Calculated properties

RhCo₂Ru₂Al₅ in No. 123 / PBEsol+DMFT / maximum PM-phase persistent d-shell moment: 0.132 Bohr magnetons / maximum short-time (τ = 0) d-shell moment: 1.374 Bohr magnetons / m*/m_band: 1.233
RbLi2YCl6 in R-3, on the lattice of RbLi2BiCl6 / mBEEF / calculated smallest direct gap: 6.169 eV
Cu₃As₂O₈ in No. 2, uniaxial [100] strain of -2.25% / DFT (r2SCAN) (remark: not the ground state) / largest atomic spin magnetic moment: 0.723 Bohr magnetons / total energy per atom referenced to zero strain: 1.648 meV/atom / uniaxial stress (tension positive): -1.904 GPa
Ca₂LaRuO₆ in No. 2 / DFT-LDA (remark: doubtful: it includes the strain energy of another functional's geometry) / formation enthalpy: -2.71 eV/atom
Cu₂GeSSe₂ in No. 36 / DFT (r2SCAN) / effective mass of electrons: 0.07 m_0
beta′-MoO₃ / hybrid DFT (HSE06) / calculated electronic band gap: 2.45 eV [measured: MoO3 (orthorhombic layered, Pnma): band gap = 3.0 eV]
4H-SiC, shear strain of +3% between the [11̄00] and [112̄0] directions / TASK / effective mass of electrons: 0.33 m_0 [measured: unstrained SiC (4H, P63mc): electron mass = 0.4 m_e (per valley with 3 valleys, used for Richardson constant on (0001))]
CuCPS in No. 6 / DFT (PBEsol) / energy difference ΔE with respect to the R3m arrangement having 40% dissimilar-atom pairs: -62.38 meV/atom
orthorhombic MnAl₆, uniaxial [010] strain of -0.8% / r2SCAN+rVV10 / electronic DOS in a window of about ±0.4 eV centered on the Fermi energy: 0.304 states/eV per atom / total energy per atom referenced to zero strain: 0.610 meV/atom / uniaxial stress (tension positive): -1.582 GPa
CsIF₆ in No. 148 / PET-MAD-S 1.6 (machine-learned potential) (remark: without LO-TO splitting) / highest-frequency Γ mode without LO–TO splitting: 569 cm⁻¹
Fe₂PdPt₆ in No. 12 / hybrid DFT (HSE06) (remark: doubtful: it includes the strain energy of another functional's geometry) / formation enthalpy: -0.36 eV/atom
KPH in No. 1, uniaxial [100] strain of +1.5% / DFT (PBEsol) / V/N: 24.3 Å3/atom